Simulation summary

* YLu₃Zr₂P₆ (Amm2, orthorhombic), (010) biaxial strain, ε = +0.75%: DFT-HSE06 V/N 20.5 Å3/atom
* CdGa2PbAs4 (I-42m): DFT (LDA) ΔHf -0.13 eV per atom
* Hf₃As₄ (I4̄3d, cubic): DFT-PBEsol average DOS within approximately ±0.4 eV of the Fermi level 0.211 states/eV per atom, shear modulus (VRH average) 71.76 GPa, Hill-averaged Young's modulus 181.7 GPa, stiffness matrix element C11 239.3 GPa, stiffness matrix element C12 74.70 GPa, stiffness matrix element C44 65.47 GPa
* In₃Ga₂Al₂As₇ (I4̄m2, tetragonal): DFT-HSE06 wavenumber of the lowest-lying optical phonon at the Brillouin zone centre (negative if imaginary) 41.73 cm^-1
* RbY₂InS₄ (P6̄m2, hexagonal), (112̄0) biaxial strain, ε = -1%: mBJ calculated direct band gap 2.623 eV
* PbSnSSe (P2/m, monoclinic), (010) biaxial strain, ε = -1.6%: MACE-MPA-0 (machine-learned potential) strain energy Es 3.658 meV/atom, mean in-plane stress σ∥ (positive = tensile) -1.340 GPa
* Al₂Se₅ (I4/m, tetragonal), (001) biaxial strain, ε = +1%: DFT-HSE06 calculated direct band gap 2.549 eV
* Mg₂YSi₂ (I4/mmm, tetragonal): MS1 ΔHf -0.33 eV per atom
* Ta₂O₅ (Cmmm, orthorhombic), +1.8% shear deformation between [100] and [010]: DFT-r2SCAN (remark: without LO-TO splitting) highest phonon wavenumber at q = 0 (without LO–TO splitting) 860 cm^-1
* stannite-type Ag₂ZnGeS₄: r2SCANh calculated band-gap energy 1.70 eV; vs experiment: band gap = 2.5 eV (tetragonal)
* TiW5Al2C4 (P3m1): DFT-r2SCAN ΔHf -0.07 eV per atom
* Ba₂SeH₂ (I4/mmm, tetragonal): DFT-PBEsol B0 38 GPa
* rutile VO₂: PBEsol+SOC average DOS within approximately ±0.2 eV of the Fermi level 0.516 states/eV per atom, highest spin moment of any atom 1.029 μ_B, magnitude of the largest atomic orbital magnetic moment 0.023 μ_B
* orthorhombic NiGe (Pnma), +2% uniaxial strain along [001]: DFT-PBEsol average DOS within approximately ±0.2 eV of the Fermi level 0.324 states/eV per atom, strain energy Es 1.902 meV/atom, σ (uniaxial, tension positive) 2.165 GPa
* ordered HgS₀.₈Se₀.₂ (I4̄, tetragonal): DFT-PBEsol (remark: without LO-TO splitting) highest phonon wavenumber at q = 0 (without LO–TO splitting) 274 cm^-1
* V₂Pd (P4/nmm, tetragonal): DFT (LDA) average DOS within approximately ±0.2 eV of the Fermi level 0.857 states/eV per atom
* Hf₂TaW₂N₅ (P3m1, trigonal), same cell size and shape as Ti₂TaW₂N₅: OFR2 calculated band-gap energy 0.00 eV
* Mo₂Al (I4/mcm, tetragonal): DFT-PBEsol electron-phonon resistivity at 300 K 54.5 μΩ·cm
* SrSbAsO₆ (P312, trigonal): DFT-PBEsol low-frequency dielectric constant 10.1
* CdSiF₆ (Fm3̄m, cubic), 16 GPa: DFT-HSE06 calculated band-gap energy 8.69 eV
* HfV₂S₄Se₂ (P3̄m1, trigonal), same cell size and shape as TiV₂S₄Se₂: rVV10+SOC net spin moment 0.20 μB per atom
* Hf₂Ti₂N₄SO (Amm2, orthorhombic): DFT-PBEsol V/N 16.7 Å3/atom
* Ba₄PbTe₅ (I4/mmm, tetragonal): DFT-r2SCAN orientationally averaged effective hole mass (harmonic average) 0.478 m0
* RhCu2In (P4/mmm): DFT-HSE06 θD from elastic constants 342.8 K
* ZrCoBi (F-43m), -1% uniaxial strain along [110]: DFT-HSE06 calculated band-gap energy 1.26 eV
* RbSnP (R3m, rhombohedral): mBJ (remark: doubtful) average electron effective mass 0.44 m0
* HfV₃C₂N₂ (Pmmm, orthorhombic): DFT-r2SCAN ΔHf -0.96 eV per atom
* Hf3ScTi4As4 (I4mm): DFT-r2SCAN theoretical density 8.565 g/cm3, mean nearest-neighbour distance 2.693 Å, cell parameter a 5.288 Å, c-axis lattice parameter 14.86 Å, ⟨d⟩ from the As site to its 9 NNs 2.727 Å
* t-ZrO₂: DD-RSH-CAM calculated direct band gap 6.718 eV; vs experiment: ZrO2 (tetragonal, P42/nmc): smallest direct gap = 5.87 eV (film, nanostructure, 5 nm layers in Al2O3 nanolaminate, Al2O3 absorption subtracted, optical transmission and reflection)
* SrPbF₆ (R3̄, rhombohedral): DFT-r2SCAN (remark: doubtful: two programs disagree under PBEsol) V/N 20.5 Å3/atom; vs experiment: SrPbF6 (P42/mmc): volume = 15.20 Å³/atom (diffraction)
* LiBaAs (P4/nmm): DFT-HSE06 cell parameter a 4.654 Å, c-axis lattice parameter 7.249 Å, theoretical density 4.636 g/cm3, mean nearest-neighbour distance 2.927 Å
* ordered MgS₀.₈Se₀.₂ (I4/mmm, tetragonal): DFT-r2SCAN calculated direct band gap 3.363 eV